First-principles data

CeCo₃B₂ (P6/mmm), +3% biaxial strain in the (0001) plane
functional: r²SCAN
theoretical energy band gap: 0.00 eV
expt.: unstrained CeCo3B2 (P6/mmm): band gap 0 eV (a metal, no gap)

WCr₂PtN (P4/mmm)
functional: r²SCAN
mean atomic volume: 12.6 Å³ per atom

Y₃GaO₆ (Cmc2₁), +1.6% uniaxial strain along [100]
functional: PBEsol
mean atomic volume: 13.1 Å³ per atom

CoPtAl₂ (P2₁), +1.5% uniaxial strain along [100]
functional: r²SCAN
magnetization M: 0.26 μ_B/atom

CsPrCdSe3 (Cmcm)
functional: PBEsol
lattice constant a: 4.336 Å
cell length b: 15.78 Å
lattice parameter c: 11.21 Å
crystal density: 5.400 g/cc
average nearest-neighbor distance: 2.833 Å
expt.: a = 4.356, b = 15.747, c = 11.348 Å (153 K, diffraction, on the paper's own axes), density 5.318 g/cm³ (orthorhombic, 153 K, calculated from X-ray cell)

CaAl2Te4 (I422), +3% biaxial strain in the (110) plane, other dimensions held
functional: r²SCAN
conduction-band effective mass: 0.33 m_e

barium zirconium oxide (P2₁/m)
functional: r²SCAN
mean atomic volume: 21.9 Å³ per atom
expt.: BaZrO3 (Pm-3m): volume 14.73 Å³/atom (diffraction)

CrRh₃ (Pm3̄m), spins tetrahedral
functional: r²SCAN
DOS within ~0.4 eV of E_F: 1.071 states/eV per atom
highest spin magnetic moment among all atomic sites: 2.582 Bohr magnetons

CuAu-type NbIr, +2% uniaxial strain along [001]
functional: PET-OMAD-S (machine-learned potential)
mean atomic volume: 15.6 Å³ per atom
expt.: unstrained NbIr (P4/mmm): volume 15.67 Å³/atom (diffraction)

Cd₃HgS₃Se (P4/mmm)
functional: LDA
formation energy: -0.54 eV per atom

Au₆AgAl₂ (Fmmm)
functional: MS-B86bl
remark: doubtful: it includes the strain energy of another functional's geometry
formation energy: -0.29 eV per atom

sulfuric anhydride (P2₁/c)
functional: SevenNet-0+D3(BJ) (machine-learned potential)
mean atomic volume: 13.5 Å³ per atom
expt.: volume 13.78 Å³/atom (diffraction)

As4S3Te3, sheet, -3% biaxial strain in its plane
functional: LDA
remark: doubtful
IP: 5.53 eV

C₂H₉N₄O₄As (Cc), at 1 GPa
functional: HSE06+D3(BJ)
theoretical smallest valence-to-conduction band gap at the same k-point: 6.433 eV

MnAg2Sn (Fm-3m)
functional: r²SCAN
DOS within ~0.2 eV of E_F: 0.251 states/eV per atom
Fermi velocity averaged over the Fermi surface: 8.844 10⁵ m/s
spin polarization near E_F: -22.86 %
second-order elastic constant C11: 76.41 GPa
second-order elastic constant C12: 90.86 GPa
second-order elastic constant C44: 43.65 GPa

PtPd₂Zn₆ (C2/m), -1.5% biaxial strain in the (001) plane
functional: r²SCAN
mean atomic volume: 13.9 Å³ per atom

Nb5Ag (Cmmm), -1.6% uniaxial strain along [001]
functional: TASK
DOS within ~0.2 eV of E_F: 0.862 states/eV per atom

alpha-TiPt, +4.5% uniaxial strain along [010], other dimensions held
functional: PBEsol
DOS within ~0.2 eV of E_F: 1.197 states/eV per atom
Fermi velocity averaged over the Fermi surface: 2.734 10⁵ m/s
energy difference ΔE with respect to the unstrained lattice: 32.45 meV atom⁻¹
longitudinal stress in uniaxial tension (+) or compression (−): 14.04 GPa

GaAl₃P₂As₂ (Amm2), -1.6% biaxial strain in the (010) plane
functional: GFN1-xTB (tight binding)
energy difference ΔE with respect to the unstrained lattice: 4.672 meV atom⁻¹
direction-averaged in-plane stress σ_ip (positive for tension): -2.171 GPa

Hf2TaCo9 (R-3m), +2.25% biaxial strain in the (0001) plane, other dimensions held
functional: PBEsol
theoretical energy band gap: 0.00 eV

W₄Ir₂PtAg (Pmm2), -1% biaxial strain in the (001) plane
functional: PBEsol
mean atomic volume: 14.8 Å³ per atom

Cd₃Hg₃TeS₃Se₂ (Cm)
functional: Stillinger-Weber (force field)
remark: without LO-TO splitting
highest optical phonon frequency at Γ: 359 cm^-1

Co5Pd (P-3m1)
functional: LDA (VWN)
theoretical energy band gap: 0.00 eV

LiAgCrO₄ (I4̄), +3.6% uniaxial strain along [001]
functional: PBEsol
mean atomic volume: 14.3 Å³ per atom